First-principles data

optB88-vdW gives Pt₂Ti₃Si [P4/mmm] a density of states within about 0.2 eV of the Fermi level of 0.937 states/eV per atom, a shear modulus (Hill average) of 66.38 GPa, a Young's modulus (Hill average) of 176.8 GPa, an elastic constant C11 of 282.6 GPa, an elastic constant C12 of 103.2 GPa and an elastic constant C13 of 128.0 GPa. r2SCAN predicts that Co2FeAl [Fm-3m] (-2.4% uniaxial strain along [001]) has a net moment of 1.3 μB per atom. When unstrained Co2FeAl (Fm-3m) is measured, the saturation moment per atom is 1.35 μB (polycrystal, 4.2 K, SQUID magnetometry). r2SCAN predicts that Zn2GaNO2 [Cmc21] has a lowest optical phonon at the zone centre (negative if imaginary) of 106.4 cm⁻¹, a mean lattice thermal conductivity at 300 K of 36.15 W/(m K) and a mean lattice thermal conductivity at 300 K with a single isotope of each element of 38.29 W/(m K). SCAN gives SnSiO4 [Cmmm] (at 5 GPa) a volume of 10 Å³ per atom. PBEsol predicts that GaNiSc₂ [P4/mmm] has a calculated band gap of 0.0 eV. r2SCAN predicts that CsBrF6 [R-3m] (+1.5% biaxial strain in the (11-20) plane) has a lowest optical phonon at the zone centre (negative if imaginary) of 33.47 cm⁻¹. LDA predicts that TiZrTe₄ [P2/m] (+5.4% shear strain between [010] and [100]) has a density of states within about 0.2 eV of the Fermi level of 0.354 states/eV per atom, an energy relative to the unstrained cell of 5.274 meV/atom and a shear stress of 1.114 GPa. HSE06+D3 gives SnHf₂S₆ [P3̄m1] (at 1 GPa) (remark: without LO-TO splitting) a top optical phonon of 376 cm⁻¹. HSE06 predicts that Na₃Rb₂CsSb₂ [R3̄m] has an energy of formation of -0.4 eV per atom. r2SCAN predicts that Gd₂BaO₃ [C2/m] has a density of states within about 0.4 eV of the Fermi level of 0.403 states/eV per atom, a shear modulus (Hill average) of 69.37 GPa, a Young's modulus (Hill average) of 170.9 GPa, a largest spin moment on one atom of 6.967 μB, a Poisson's ratio (Hill average) of 0.232 and a longitudinal speed of sound in a polycrystal of 4.851 km/s. PBEsol predicts that CdPb4SSe4 [I-4m2] (on the lattice of CdHg4SSe4) (remark: without LO-TO splitting) has a top optical phonon of 273 cm⁻¹. PBEsol predicts that moissanite-6H (SiC) (+1% biaxial strain in the (11-20) plane) has a calculated band gap of 1.8 eV. Experiment gives unstrained SiC (6H, P63mc) a band gap of 2.9 eV.